According to r2SCAN, of the electrons alone, at long wavelengths, CsPbF3 [R3m] has an optical birefringence of 0.006 and a refractive index of 1.686. In the lab, CsPbF3 (Pm-3m) shows a refractive index of 1.599 (powder, at 589 nm, grain immersion). According to r2SCAN, of the electrons alone, at long wavelengths, Cs2CdSn4 [Imm2] has an optical birefringence of 1.058 and a refractive index of 2.708. According to r2SCAN, of the electrons alone, at long wavelengths, Rb2Te5 [C2/m] has an optical birefringence of 1.243 and a refractive index of 3.440. At the r2SCAN, of the electrons alone, at long wavelengths level, TaSF3 [Immm] shows an optical birefringence of 2.705 and a refractive index of 2.903.